DFT results

| compound | symmetry | system | functional | remark | result | experimental value |
|---|---|---|---|---|---|---|
| PdTa | P4/nmm | -1.6% axial strain in the [100] direction | SevenNet-0 (machine-learned potential) | - | lowest zone-center optical phonon frequency (negative if imaginary) 85.73 cm-1 | - |
| hawleyite (CdS) | - | ε = +2% along [110], all other strain components zero | Stillinger-Weber (force field) | - | E(ε) − E(0) 3.601 meV/atom; uniaxial stress σ (positive in tension) 2.289 GPa | - |
| InMgPt2 | I4/mmm | (001) biaxial strain, ε = +1.5% | hybrid DFT (HSE06) | without LO-TO splitting | highest phonon wavenumber at q = 0 (without LO–TO splitting) 277 cm-1 | - |
| IrPTe | P213 | - | PET-OMat-S (machine-learned potential) | - | V/N 18.8 Å³/atom | - |
| zinc-blende SiGe | F-43m | -1.2% biaxial strain in the (110) plane | DFT (PBEsol) | without LO-TO splitting | highest phonon wavenumber at q = 0 (without LO–TO splitting) 417 cm-1 | Si0.5Ge0.5 (diamond-type random alloy, Fd-3m): highest zone-centre phonon = 490 cm⁻¹ (film, 300 K, Raman scattering) |
| In3PSb2 | P3m1 | - | hybrid DFT (HSE06) | - | B_0 50 GPa | - |
| Co4Ni | Immm | - | GAM | - | net magnetization 1.58 μB/atom | - |
| CsIrTe2 | P-3m1 | - | r2SCAN+D3(BJ)-ATM | - | V/N 30.8 Å³/atom | - |
| ScNiSn | F-43m | - | DFT (PBEsol) | - | lowest zone-center optical phonon frequency (negative if imaginary) 172.7 cm-1; dimensionless electron–phonon coupling λ_el-ph 0.498; electron mean free path at 300 K 3.386 nm | - |
| AgGaTe4 | P2/m | under an applied pressure of 1 GPa | DFT (PBEsol) | - | lowest zone-center optical phonon frequency (negative if imaginary) 52.28 cm-1 | - |
| Ba2F2OSe2V2 | I4/mmm | -1.5% axial strain in the [100] direction | r2SCAN+D3(BJ) | not the ground state | net magnetization 0.67 μB/atom | - |
| Rh3V | Pm-3m | -1.5% axial strain in the [111] direction | HSE12 | - | density of states N(E) averaged over approximately E_F ± 0.2 eV 0.338 states/eV per atom; mean Fermi velocity ⟨v_F⟩ 7.032 10⁵ m/s; E(ε) − E(0) 5.276 meV/atom; uniaxial stress σ (positive in tension) -8.648 GPa | - |
| BaSe4W | I41/amd | (001) biaxial strain, ε = +2% | hybrid DFT (HSE06) | - | calculated bandgap 1.75 eV | - |
| MoP | P-6m2 | - | DFT (r2SCAN) | - | lowest zone-center optical phonon frequency (negative if imaginary) 398.8 cm-1; phonon resistivity ρ_ph perpendicular to c at T = 300 K 12.47 μΩ cm; phonon contribution to the c-axis resistivity at 300 K 9.163 μΩ cm; dimensionless electron–phonon coupling λ_el-ph 0.280; electron mean free path at 300 K 10.63 nm | - |
| GaNRuSr2 | P4/mmm | - | optB88-vdW | doubtful: it includes the strain energy of another functional's geometry | ΔE_f -0.53 eV/atom | - |
| As2B3Sb | I-4m2 | (001) biaxial strain, ε = +1% | DFT (PBEsol) | - | V/N 15.1 Å³/atom | - |
| Co2MoTa2V | C2/m | - | DFT (r2SCAN) | - | density of states N(E) averaged over approximately E_F ± 0.2 eV 1.181 states/eV per atom | - |
| Cd2HgS2Te | Imm2 | - | Stillinger-Weber (force field) | - | B_0 55 GPa | - |
| As3Ga5Sb2 | R3m | - | PET-MAD-S 1.6+D3(BJ) (machine-learned potential) | - | lowest zone-center optical phonon frequency (negative if imaginary) 38.00 cm-1 | - |
| Al4AsPSb2 | R3m | - | PET-OMat-S+D3(BJ) (machine-learned potential) | - | lowest zone-center optical phonon frequency (negative if imaginary) 40.31 cm-1; average lattice thermal conductivity at 300 K 17.94 W/(m·K); κ_lat ⊥ c at 300 K 21.13 W/(m·K); direction-averaged lattice contribution to the thermal conductivity at 300 K with every element isotopically pure 18.09 W/(m·K) | - |
| Al8AsP7 | F-43m | - | DFT (r2SCAN) | - | CBM effective mass 0.31 m₀ | - |
| CoIrW2 | Pmmm | - | DFT (LDA) | - | ΔE_f -0.15 eV/atom | - |
| GaGeNaS3Se | P1 | - | DFT (PBEsol) | - | ΔE_f -0.67 eV/atom | - |
| AsGaInP | P-4m2 | - | HISS | without LO-TO splitting | highest phonon wavenumber at q = 0 (without LO–TO splitting) 367 cm-1 | - |